DFT results

hybrid DFT (HSE06) predicts that La2NH3 (space group I-42d) has a calculated least direct gap of 2.84 eV, a calculated band gap with spin-orbit coupling of 2.62 eV, a density of 5.10 g/cm³ and an energy above competing phases of -33 meV/atom. hybrid DFT (HSE06) gives Na2ZnSnO4 (space group Pc) a calculated least direct gap of 3.47 eV and a calculated band gap with spin-orbit coupling of 3.47 eV. hybrid DFT (HSE06) predicts that tetragonal NaMg2InTe4 (sodium magnesium indium telluride) (space group I-42m) has a calculated least direct gap of 2.67 eV and a calculated band gap with spin-orbit coupling of 2.40 eV. r²SCANh predicts that triclinic Be7H4Te5 (space group P1) has a calculated least direct gap of 3.81 eV, a density of 4.27 g/cm³ and an energy above competing phases of 11 meV/atom. HSEsol gives tetragonal MgScReN4 (magnesium scandium rhenium nitride) (space group P4122) a calculated least direct gap of 2.73 eV, a calculated band gap with spin-orbit coupling of 2.72 eV, a density of 6.47 g/cm³ and an energy above competing phases of 82 meV/atom. hybrid DFT (HSE06) gives hexagonal scandium aluminate (space group P63cm) a calculated least direct gap of 6.35 eV. hybrid DFT (HSE06) gives rhombohedral ScGeS3 (space group R-3) a calculated least direct gap of 2.14 eV and a calculated band gap with spin-orbit coupling of 2.02 eV. hybrid DFT (HSE06) predicts that triclinic Sr2Ca3V3O13 (strontium calcium vanadium oxide) (space group P-1) has a calculated least direct gap of 3.96 eV and a calculated band gap with spin-orbit coupling of 3.96 eV. hybrid DFT (HSE06) gives hexagonal indium monosulfide (space group P63/mmc) a calculated least direct gap of 1.69 eV. Experiment gives InS (β, orthorhombic) a smallest direct gap of 2.58 eV. hybrid DFT (HSE06) predicts that rhombohedral CuTaF6 (copper tantalum fluoride) (space group R-3) has a calculated least direct gap of 2.85 eV. hybrid DFT (HSE06) gives CuAu-I Ga0.5Al0.5As a calculated least direct gap of 1.88 eV, a calculated band gap with spin-orbit coupling of 1.71 eV, a density of 4.46 g/cm³ and an energy above competing phases of 4 meV/atom. hybrid DFT (HSE06) gives tetragonal ThSiS4 (space group I41/acd) a calculated least direct gap of 3.50 eV and a calculated band gap with spin-orbit coupling of 3.38 eV. HSE06+D3 predicts that monoclinic Cd7Zn2(OH)Se2S6Cl (space group P21/m) has a calculated least direct gap of 2.24 eV, a calculated band gap with spin-orbit coupling of 2.18 eV, a density of 4.89 g/cm³ and an energy above competing phases of 34 meV/atom. hybrid DFT (HSE06) gives vysotskite (PdS) (space group P42/m) a calculated least direct gap of 1.06 eV. Experiment gives it a band gap of 1.6 eV (approximate, n-type). hybrid DFT (HSE06) predicts that CsGaS2-mC16 has a calculated least direct gap of 4.30 eV and a calculated band gap with spin-orbit coupling of 4.29 eV. hybrid DFT (HSE06) predicts that tetragonal BiCu2BS4 (space group I-4) has a calculated least direct gap of 1.91 eV, a calculated band gap with spin-orbit coupling of 1.02 eV, a density of 5.16 g/cm³ and an energy above competing phases of 119 meV/atom. hybrid DFT (HSE06) gives orthorhombic Gd2MgZrO6 (gadolinium magnesium zirconium oxide) (space group Ibca) a calculated least direct gap of 5.17 eV, a density of 6.31 g/cm³ and an energy above competing phases of 105 meV/atom. DFT (r2SCAN) predicts that wurtzite gallium(III) nitride (space group P63mc) has a calculated least direct gap of 2.35 eV. As measured, GaN (P63mc) has a band gap of 3.51 eV (wurtzite, 2 K). hybrid DFT (HSE06) predicts that monoclinic Tl2OsO5 (thallium osmium oxide) (space group P21/c) has a calculated least direct gap of 1.69 eV. hybrid DFT (HSE06) gives tetragonal Hf2Ni2InSb (hafnium nickel indium antimonide) (space group I-42d) a calculated least direct gap of 0.45 eV and a calculated band gap with spin-orbit coupling of 0.38 eV. HSE06+D3 predicts that α-molybdic oxide (space group Pnma) has a calculated least direct gap of 4.42 eV, a calculated band gap with spin-orbit coupling of 3.44 eV, a density of 4.75 g/cm³ and an energy above competing phases of 58 meV/atom. Experimentally, it has a band gap of 2.9 eV and a density of 4.696 g/cm³ (299 K). Experimentally, MoO3 (orthorhombic alpha-MoO3, Pnma) has a smallest direct gap of 3.2 eV (nanostructure, diffuse reflectance spectroscopy). hybrid DFT (HSE06) gives BiSbClF7 (space group P-1) a calculated least direct gap of 4.96 eV, a calculated band gap with spin-orbit coupling of 4.53 eV, a density of 4.77 g/cm³ and an energy above competing phases of 5 meV/atom. hybrid DFT (HSE06) gives double perovskite strontium yttrium niobate a calculated least direct gap of 4.92 eV and a calculated band gap with spin-orbit coupling of 4.89 eV. In the lab, it shows a band gap of 3.9 eV (powder, diffuse reflectance). hybrid DFT (HSE06) predicts that orthorhombic CsTaMoSe2S2 (space group Pmm2) has a calculated least direct gap of 1.82 eV and a calculated band gap with spin-orbit coupling of 1.67 eV. hybrid DFT (HSE06) predicts that monoclinic CaP2O6N2H6 (space group P21/c) has a calculated least direct gap of 7.45 eV. hybrid DFT (HSE06) gives orthorhombic LiHf2N3 (lithium hafnium nitride) (space group Immm) a calculated least direct gap of 1.83 eV and a calculated band gap with spin-orbit coupling of 1.55 eV. hybrid DFT (HSE06) gives cubic Cs2Ge2O3 (space group I213) a calculated least direct gap of 2.41 eV. hybrid DFT (HSE06) predicts that TiV2O7 (space group C2/m) has a calculated least direct gap of 2.70 eV. hybrid DFT (HSE06) predicts that monoclinic CsGaSe3 (cesium gallium selenide) (space group P21/c) has a calculated least direct gap of 2.80 eV. When it is measured, the optical gap is 2.17 eV (at an unstated temperature, by diffuse reflectance, on a powder). r²SCANh predicts that monoclinic La2IrTa3O12 (lanthanum iridium tantalum oxide) (space group P21) has a calculated least direct gap of 3.04 eV, a density of 8.60 g/cm³ and an energy above competing phases of 29 meV/atom. hybrid DFT (HSE06) gives Ba8Al10O5(BO3)12 (space group P-1) a calculated least direct gap of 6.25 eV. hybrid DFT (HSE06) predicts that chalcopyrite BeGeP2 has a calculated least direct gap of 1.90 eV and a calculated band gap with spin-orbit coupling of 1.57 eV.